DFT results

With r2SCAN+U, we obtain for NiF$_3$ in I4$_1$/a a lead of parallel spins with both orders on one structure of 20.0 meV per magnetic atom, a change of the lead of parallel spins for each 1% more volume of -0.03 meV per magnetic atom, an excess volume of parallel spins over the opposed order of -0.01 % and a size of the moments with parallel spins over that in the opposed order of 1.02.

Calculations on Rb$_2$PtP$_2$ in Cmcm with GGA-PBE yield a formation energy of -0.54 eV per atom.

Calculations on AgInTe$_2$ in I$\bar{4}$2d with HSE06 with spin-orbit coupling yield a spin splitting at the conduction edge in HSE06 of 0.000 meV, a Rashba coefficient of the conduction edge in HSE06 of 0.00 eV Å, a valley splitting of the valence edge in HSE06 of 0.000 meV and an excess of the least direct gap over the band gap with spin-orbit coupling in HSE06 of 0.00 eV.

Calculations on PrBO3 in Pnma with r2SCAN+rVV10 (remark: 4f levels left out) yield a calculated band gap of 5.20 eV.

Calculations on FeBr$_2$F in P4$_2$/mmc with r2SCAN+rVV10 yield a formation energy of -1.30 eV per atom.

Calculations on CuReO4 in P2/c with r²SCAN yield a formation energy of -1.44 eV per atom.

Calculations on WBrCl$_2$ in C2/c with r2SCAN+U+rVV10 yield a formation energy of -0.85 eV per atom.

Calculations on Rb2AgAsS4 in P-1 with r2SCAN+rVV10 yield a formation energy of -0.77 eV per atom.

Calculations on SiO$_2$ in Immm with r²SCAN yield a density of 1.49 g/cm³, an energy above competing phases of 129 meV/atom and a cohesive energy of 6.34 eV/atom. When SiO2 (amorphous, fused quartz fiber) is measured, the density is 2.2 g/cm³. When SiO2 (phase not stated) is measured, the cohesive energy is 6.24 eV per atom (atomization enthalpy at 298 K, from measured heats, thermochemical cycle).

Calculations on NaAgHgO$_2$ in I4mm with r2SCAN+rVV10 yield a volume of 15.2 Å³ per atom.

Calculations on Nb3Ni5Sb5 in C2 with GGA-PBE yield a density of 7.54 g/cm³, an energy above competing phases of -21 meV/atom and a cohesive energy of 4.78 eV/atom.

Calculations on Bi$_3$Sb in R3m with r2SCAN+rVV10 yield a formation energy of 0.00 eV per atom.

Calculations on RbNiFeCl6 in P312 with r²SCAN yield a density of 2.76 g/cm³, an energy above competing phases of 47 meV/atom and a cohesive energy of 3.34 eV/atom.

With r²SCAN, we obtain for Mg$_3$CoNi$_2$ in Fd$\bar{3}$m a volume of 15.0 Å³ per atom.

Calculations on FeRhO$_3$ in R$\bar{3}$ with r2SCAN+rVV10 yield a density of 6.68 g/cm³ and a cohesive energy of 5.15 eV/atom.

With r²SCAN, we obtain for wurtzite MgTe a volume of 33.8 Å³ per atom. Measurements on it find a volume of 33.00 Å³/atom (diffraction).